First-principles data

CdHf3N4 (cadmium hafnium nitride) in Pm-3m, No. 221 by AM05 => volume per atom 11.7 Å^3/atom
AgAuCdGeTe4 in I-4, No. 82 by LDA => volume per atom 29.9 Å^3/atom
V4S5Te3 in P3m1 by r2SCAN+D3(BJ) => volume per atom 20.6 Å^3/atom
Ti3Nb2Co intermetallic in P4/mmm, No. 123 by r²SCAN => volume per atom 16.0 Å^3/atom
Ca2Rh3Ni in R-3m, +1% uniaxial strain along [1-100] by HSE06 => volume per atom 17.0 Å^3/atom
CaCu2Au3 intermetallic in P6/mmm, No. 191 by r2SCAN+SOC => volume per atom 18.2 Å^3/atom
Rb3BAs2 in C2/c, No. 15, pressurized to 4.5 GPa by PBEsol0 => volume per atom 28.3 Å^3/atom [observed: Rb3BAs2 (C2/c) at ambient pressure: volume = 34.62 Å³/atom (diffraction)]
SC16 GaAs in Pa-3 by bond-order (force field) => volume per atom 20.7 Å^3/atom [observed: GaAs (F-43m): volume = 22.59 Å³/atom (diffraction)]
Ca3Cu2Zn2P4 in P-3m1, -4.5% uniaxial strain along [0001] by r²SCAN => volume per atom 18.1 Å^3/atom [observed: unstrained Ca3Cu2Zn2P4 (P-3m1): volume = 18.71 Å³/atom (diffraction)]
CsCO3 in R-3c, No. 167 by LDA => volume per atom 20.8 Å^3/atom
BaSrCa2Li intermetallic in P4/mmm, No. 123 by PET-OMat-S (machine-learned potential) => volume per atom 47.0 Å^3/atom
MgCuTe2 (magnesium copper telluride) in Amm2, No. 38 by HSE06 => volume per atom 25.4 Å^3/atom
Cu2CaGeTe4 in I-42m, No. 121, biaxial ε∥ = -0.8%, (100) plane by PET-OMat-S+D3(BJ) (machine-learned potential) => volume per atom 29.3 Å^3/atom
VIr intermetallic in Pm-3m, No. 221 by PBEsol => volume per atom 13.7 Å^3/atom [observed: VIr (P4/mmm): volume = 14.00 Å³/atom (diffraction)]
Zr4PtCu intermetallic in P4/mmm, No. 123 by PBEsol => volume per atom 19.1 Å^3/atom
AgAuSb in P4/nmm by HSE06 => volume per atom 21.4 Å^3/atom
YRu2Zn2C (yttrium ruthenium zinc carbide) in P4/mmm, No. 123 by SevenNet-0 (machine-learned potential) => volume per atom 15.2 Å^3/atom
TiPdZnAl in F-43m by OFR2 => volume per atom 14.6 Å^3/atom
TiAl3-type Pd3In in I4/mmm, No. 139 by PET-OMat-S (machine-learned potential) => volume per atom 16.4 Å^3/atom
CdZn3O4 (cadmium zinc oxide) in R3m, No. 160 by LDA => volume per atom 12.4 Å^3/atom
Cu2Si in Cmcm by N12 => volume per atom 12.1 Å^3/atom
YFe2SiGe in I4mm, No. 107 by LDA => volume per atom 14.6 Å^3/atom
Sc2PtPd in P4/mmm by HSE12s => volume per atom 17.9 Å^3/atom
Pb3CdS2Se2 in R-3m, No. 166 by r²SCAN => volume per atom 26.2 Å^3/atom
V3Ge (vanadium germanide) in P4/mmm, No. 123 by AM05 => volume per atom 13.0 Å^3/atom [observed: V3Ge (Pm-3n): volume = 13.48 Å³/atom (diffraction)]
Cd2Sn3O8 (cadmium tin oxide) in C2/m, No. 12 by r2SCAN0 => volume per atom 13.3 Å^3/atom
KInO2 (potassium indium oxide) in P63/mmc, No. 194 by SevenNet-0 (machine-learned potential) => volume per atom 15.1 Å^3/atom
Li4CuNBrCl in Imm2, No. 44, biaxial ε∥ = -1%, (010) plane by WC => volume per atom 16.2 Å^3/atom
Hg4S3Te in Amm2, No. 38 by LDA => volume per atom 26.9 Å^3/atom
Ba2ZnNAs in P21/m by PET-OMat-S (machine-learned potential) => volume per atom 27.0 Å^3/atom
LaRhGe3 (lanthanum rhodium germanide) in I4mm, No. 107 by PET-OMAD-S (machine-learned potential) => volume per atom 19.3 Å^3/atom
CsNa2H3 (cesium sodium hydride) in Immm, No. 71 by MACE-MPA-0 (machine-learned potential) => volume per atom 19.5 Å^3/atom